white tin (Sn); DFT-PBEsol; volume per atom 26.9 Å³ per atom; vs measured: volume = 27.05 Å³/atom (diffraction)
rutile MgF2 in P42/mnm; DFT (LDA); volume per atom 10.4 Å³ per atom; vs measured: volume = 10.73 Å³/atom (diffraction)
WMo2 in I4/mmm; DFT-PBE; volume per atom 15.9 Å³ per atom
CaO, pressurized to 15 GPa; rigid-ion Morse (force field); volume per atom 12.4 Å³ per atom; vs measured: CaO (Fm-3m) at ambient pressure: volume = 13.92 Å³/atom (300 K, diffraction)
LiGa in Fd-3m; DFT (r2SCAN); volume per atom 14.7 Å³ per atom; vs measured: volume = 14.67 Å³/atom (diffraction)
GaBAs₂ in R3m, (0001)-plane biaxial strain: +1.6%; DFT-PBEsol; volume per atom 18.4 Å³ per atom
L12 AgPd₃; DFT (LDA); volume per atom 14.5 Å³ per atom
TaNbRu₂ in P4/mmm; DFT-PBEsol; volume per atom 15.6 Å³ per atom
cubic BN; r²SCAN+D3(BJ); volume per atom 5.8 Å³ per atom; vs measured: volume = 5.91 Å³/atom (diffraction)
LiMgAs in F4̄3m; DFT (LDA); volume per atom 18.7 Å³ per atom
rock-salt PbSe, pressurized to 2 GPa; DFT-PBEsol; volume per atom 27.5 Å³ per atom; vs measured: PbSe (Fm-3m) at ambient pressure: volume = 28.45 Å³/atom (120 K, diffraction)
Pd; DFT (r2SCAN); volume per atom 14.9 Å³ per atom; vs measured: volume = 14.71 Å³/atom (diffraction)
WC-type MoP, +1.6% axial strain in the [0001] direction; PET-OMAD-S (machine-learned potential); volume per atom 14.1 Å³ per atom; vs measured: unstrained MoP (P-6m2): volume = 14.35 Å³/atom (diffraction)
Ge₂STe in R3m, (0001)-plane biaxial strain: -0.5%; rev-vdW-DF2; volume per atom 23.7 Å³ per atom
NbMo in Pm3̄m; optB88-vdW; volume per atom 16.9 Å³ per atom
beta-SrBr2 in Fm-3m; DFT-PBEsol; volume per atom 32.6 Å³ per atom; vs measured: SrBr2 (P4/n): volume = 32.08 Å³/atom (diffraction)
rhombohedral Sb in R-3m, at 2 GPa; PBE+SOC; volume per atom 30.5 Å³ per atom; vs measured: Sb (R-3m) at ambient pressure: volume = 30.21 Å³/atom (299 K, diffraction)
TaAs in I4₁md; PET-OMAD-S (machine-learned potential); volume per atom 17.1 Å³ per atom
c-BP, +0.5% axial strain in the [111] direction; DFT-PBEsol; volume per atom 11.6 Å³ per atom; vs measured: unstrained BP (F-43m): volume = 11.68 Å³/atom (diffraction)
wurtzite AlP in P63mc; PET-OMAD-S (machine-learned potential); volume per atom 20.5 Å³ per atom
NaNbS₂ in P6₃/mmc; PET-MAD-S 1.6 (machine-learned potential); volume per atom 17.9 Å³ per atom; vs measured: volume = 17.81 Å³/atom (diffraction)
AlB2-type TaB₂ in P6/mmm; DFT (r2SCAN); volume per atom 9.1 Å³ per atom; vs measured: volume = 8.81 Å³/atom (diffraction)
RbK₃F₄ in Pm3̄m; PET-OMAD-S (machine-learned potential); volume per atom 19.7 Å³ per atom
In₃GaSb₄ in P4̄3m; PET-OMAD-S (machine-learned potential); volume per atom 33.0 Å³ per atom
alpha-Ta₂C, (0001)-plane biaxial strain: -2.4%; DFT-PBEsol; volume per atom 13.2 Å³ per atom; vs measured: unstrained Ta2C (P-3m1): volume = 13.77 Å³/atom (293 K, diffraction)
Ta₂TiC₃ in P3̄m1; DFT-PBEsol; volume per atom 10.6 Å³ per atom
Li2O in Fm-3m, at 6 GPa; DFT-PBEsol; volume per atom 7.5 Å³ per atom; vs measured: Li2O (Fm-3m) at ambient pressure: volume = 8.26 Å³/atom (diffraction)
LiH in Fm3̄m; DFT-PBE; volume per atom 8.1 Å³ per atom; vs measured: volume = 8.45 Å³/atom (diffraction)
rock-salt NaCl in Fm-3m; PBE+D3(BJ); volume per atom 21.9 Å³ per atom; vs measured: volume = 22.42 Å³/atom (295 K, diffraction)
Ru₂GeHf in P4/mmm; DFT (r2SCAN); volume per atom 15.2 Å³ per atom
MoAu₃ in Fm3̄m; EAM (force field) (remark: not the ground state); volume per atom 17.2 Å³ per atom
ScInN₂ in R3m, pressurized to 10 GPa; vdW-DF-cx; volume per atom 14.2 Å³ per atom